DFT results

- YRhAl₅ in P4/mmm, no. 123: PBEsol+DMFT maximum dynamically screened moment of a d shell in the paramagnetic state 0.037 Bohr magnetons, largest equal-time local magnetic moment of any d shell 1.094 Bohr magnetons, mass enhancement m*/m 1.010
- InS in Pnnm, no. 58, (100) biaxial strain, ε = +1%: WC calculated minimum direct energy gap 1.574 eV; vs measured: unstrained InS (orthorhombic, Pnnm): smallest direct gap = 2.58 eV (single crystal, 10 K, optical absorption)
- Ta₅V in Cmmm, no. 65: SevenNet-l3i5 (machine-learned potential) polycrystalline shear modulus in the Voigt-Reuss-Hill approximation 20.69 GPa, VRH Young's modulus 59.96 GPa, isotropic Poisson ratio (VRH) 0.449, aggregate compressional wave velocity VP 3.865 km s⁻¹, transverse elastic wave velocity in the polycrystal 1.173 km s⁻¹, Debye temperature from elastic constants 153.0 K
- W3Mo5 in P4/mmm, on the lattice of W3Cr5: DFT-HSE06 electronic density of states near the Fermi level (within about 0.2 eV) 0.298 states/eV per atom
- CdZrZn₂ in P4/mmm, no. 123: sX-LDA calculated energy gap 0.00 eV
- KBaSc2O6 in P4/mmm: DFT-r2SCAN electronic density of states near the Fermi level (within about 0.2 eV) 1.320 states/eV per atom
- In2MnCdF6 in Fm-3m: DFT-PBEsol (remark: not the ground state) calculated energy gap 0.66 eV
- MgCdZnO₃ in P3m1, no. 156: DFT-PBEsol (remark: without LO-TO splitting) highest-frequency Γ mode without LO–TO splitting 589 cm^-1
- TiVS₂Se₂ in P3̄m1, no. 164: DFT (LDA) total magnetic moment per atom 0.00 Bohr magnetons per atom
- In₃BP₃As in Amm2, no. 38: PET-MAD-S 1.6 (machine-learned potential) formation energy from the elements -0.14 eV/atom
- hexagonal WC in P6̄m2, no. 187: OFR2 mean atomic volume 10.4 Å^3/atom; vs measured: volume = 10.38 Å³/atom (diffraction)
- HfTiCN in P2/m, no. 10: DFT-PBEsol theoretical density 9.764 g cm⁻³, mean NN distance 2.185 angstrom, unit-cell parameter a 5.384 angstrom, unit-cell edge length b 3.125 angstrom, unit cell dimension c 5.413 angstrom, lattice angle β of the conventional cell 109.5 °